Formula; Space group; System; Theory; Remark; Result; expt.
alpha-Ti; P63/mmc; -; CHGNet 0.3.0 (machine-learned potential); -; average volume per atom 17 A^3/atom; volume 17.64 Å³/atom (diffraction)
InAl2PAs2; I-4m2; -; GW (G₀W₀@PBE); -; calculated minimum direct energy gap 1.971 eV; -
Cu3Au-type ZrIr₃; -; -; r2SCAN meta-GGA; -; bulk modulus B_0 290 GPa; -
Ga₂AlBN₄; P4̄2m; -; PET-OMat-S+D3(BJ) (machine-learned potential); without LO-TO splitting; highest-frequency Γ mode without LO–TO splitting 751 cm⁻¹; -
delafossite YCuO₂; R3̄m; -; GGA-PBEsol; -; "shear modulus (VRH average) 35.08 GPa; modulus of elasticity (Hill average) 96.41 GPa; elastic modulus C11 189.3 GPa; elastic modulus C12 68.51 GPa; elastic modulus C13 94.80 GPa; elastic modulus C33 288.4 GPa"; -
α-quartz SiO₂; -; -; PET-OMAD-S (machine-learned potential); -; "elastic modulus C44 53.47 GPa; VRH Poisson's ratio 0.074; speed of sound (longitudinal, polycrystalline) 5.859 km/s; polycrystalline transverse sound velocity 3.974 km/s; Θ_D (elastic) 550.4 K"; C44 58.2 GPa (experiment quoted from Kushibiki et al.), Poisson's ratio 0.084 (alpha quartz), longitudinal speed of sound 5970 m/s (quartz, mean over crystal orientations), transverse speed of sound 4.09 km/s (295 K, Voigt-Reuss-Hill average of measured elastic constants), Debye temperature 572 K (α, calorimetric, from low-temperature specific heat)
CaCl2-type CaBr₂; Pnnm; -; GGA-PBEsol; -; "calculated density 3.466 g/cm^3; average nearest-neighbor distance 2.870 Å; a 6.502 Å; cell parameter along the b axis 6.851 Å; unit cell dimension c 4.300 Å; average distance from the Br site to its 3 nearest neighbors 2.877 Å"; density 3.38 g/cm³ (rhombic), a = 6.584, b = 6.871, c = 4.342 Å (diffraction, on the paper's own axes)
PbZnSe₂; P4̄m2; at the lattice parameters of CdZnSe₂; PBE0; doubtful: the step to a band edge, which was taken from another method's bands, may not hold here; calculated electronic band gap 1.1 eV; -
K4H3I; Pm-3m; -; GGA-PBEsol; doubtful: the cell and its end members may not have kept one structure; alloy formation enthalpy from the Fm3̄m parent compounds KI and KH 136.4 meV per atom; -
CaCuP; P63/mmc; -; r2SCAN meta-GGA; doubtful; D(E) averaged from about 0.2 eV below to about 0.2 eV above E_F 0.055 states/eV per atom; -
RhRu₃; P6̄m2; -; GGA-PBEsol; -; "elastic modulus C13 182.3 GPa; elastic modulus C33 657.2 GPa; elastic modulus C44 160.7 GPa; direction-averaged ω_p 7.517 eV; basal-plane Drude plasma energy ħω_p 8.027 eV; Drude plasma frequency for light polarized along c 6.375 eV"; -
9R Li; R-3m; -; GGA-PBE; -; average volume per atom 20 A^3/atom; volume 21.06 Å³/atom (20 K, diffraction)
PbCl₂; Fm3̄m; -; PET-OMAD-S (machine-learned potential); -; "speed of sound (longitudinal, polycrystalline) 3.217 km/s; polycrystalline transverse sound velocity 1.418 km/s; Θ_D (elastic) 157.6 K"; PbCl2 (orthorhombic, Pnma): longitudinal speed of sound 2.698 km/s (298 K, isotropic Hill average from single-crystal constants, Brillouin scattering elastic constants), transverse speed of sound 1.323 km/s (298 K, isotropic Hill average from single-crystal constants, Brillouin scattering elastic constants), Debye temperature 148.7 K (single crystal, 298 K, from elastic constants, isotropic Hill average from single-crystal elastic constants, Brillouin scattering)
NiAl₅; P4/mmm; -; WC; -; D(E) averaged from about 0.2 eV below to about 0.2 eV above E_F 0.379 states/eV per atom; -
HfCu₂In; Fm3̄m; -; DFT-LDA; -; "elastic modulus C44 85.28 GPa; VRH Poisson's ratio 0.327; speed of sound (longitudinal, polycrystalline) 4.478 km/s; polycrystalline transverse sound velocity 2.268 km/s; Θ_D (elastic) 305.3 K"; -
Ti₂AgAl; I4/mmm; -; GGA-PBEsol; -; bulk modulus B_0 122 GPa; -
RhIrAgCu; P3m1; -; optB88-vdW; -; formation enthalpy 0.1 eV atom⁻¹; -
defect chalcopyrite ZnGa₂Te₄; -; -; PET-OMAD-S (machine-learned potential); -; "shear modulus (VRH average) 20.66 GPa; modulus of elasticity (Hill average) 51.26 GPa; elastic modulus C11 49.69 GPa; elastic modulus C12 21.97 GPa; elastic modulus C13 25.12 GPa; elastic modulus C33 52.72 GPa"; -
NiSi₂; Fm3̄m; uniaxial [001] strain of -2.25%; GGA-PBEsol; -; "phonon-induced electrical resistivity parallel to the basal plane at 300 K 10.75 μΩ-cm; ρ_c (phonon-limited, 300 K) 11.70 μΩ-cm; EPC constant λ 0.268; electronic mean free path at T = 300 K 13.51 nm"; unstrained NiSi2 (Fm-3m): resistivity 50 μΩ cm (295 K), resistivity 50 μΩ cm (approximate)
HfPtSi; F4̄3m; -; revTPSS; -; formation enthalpy -1.0 eV atom⁻¹; -
RhCoNiAl₃; P4mm; -; GGA-PBEsol; -; bulk modulus B_0 190 GPa; -
GaAl2BN4; I-42m; -; GGA-PBEsol; without LO-TO splitting; highest-frequency Γ mode without LO–TO splitting 807 cm⁻¹; -
cubic BAs; F-43m; -1.6% biaxial strain in the (111) plane; MS2; -; m_e* 0.30 m_0; -
GaBP₂; R3m; +5.4% shear, axes [0001] and [11̄00]; DFT-LDA; -; calculated electronic band gap 0.0 eV; -
Mg3S2; R32; -; PET-OMat-S (machine-learned potential); doubtful: the cell is unstable against strain in DFT; "elastic modulus C11 56.53 GPa; elastic modulus C12 46.46 GPa; elastic modulus C13 26.12 GPa; elastic modulus C33 107.5 GPa; elastic modulus C44 -46.26 GPa"; -
rock-salt SrS; Fm-3m; at 2 GPa; PET-OMAD-S (machine-learned potential); -; bulk modulus B_0 61 GPa; SrS (Fm-3m) at ambient pressure: bulk modulus 58 GPa (powder)
Na₂O; Fm3̄m; at 15 GPa; PET-OMAD-S (machine-learned potential); -; average volume per atom 12 A^3/atom; Na2O (Fm-3m) at ambient pressure: volume 14.25 Å³/atom (diffraction)
monteponite (CdO); -; -; GGA-PBE; doubtful; D(E) averaged from about 0.2 eV below to about 0.2 eV above E_F 0.041 states/eV per atom; -
Co2ZrSi2; I4/mmm; at 10 GPa; GGA-PBEsol; -; "D(E) averaged from about 0.2 eV below to about 0.2 eV above E_F 0.468 states/eV per atom; shear modulus (VRH average) 133.9 GPa; modulus of elasticity (Hill average) 339.4 GPa; elastic modulus C11 383.7 GPa; elastic modulus C12 172.8 GPa; elastic modulus C13 165.4 GPa"; -
TaSiC₂; P3m1; -; GGA-PBEsol; -; formation enthalpy 0.1 eV atom⁻¹; -
W3Re; P42/mmc; -; GGA-PBEsol; -; "min. optical phonon freq. at Γ (imag. as negative) 87.40 cm⁻¹; phonon-induced electrical resistivity parallel to the basal plane at 300 K 38.63 μΩ-cm; ρ_c (phonon-limited, 300 K) 41.13 μΩ-cm; EPC constant λ 0.939; electronic mean free path at T = 300 K 2.584 nm"; -
Hf₂TiZrN₄; I4̄m2; -; r2SCAN meta-GGA; -; resistivity ρ at 300 K 25 μΩ-cm; -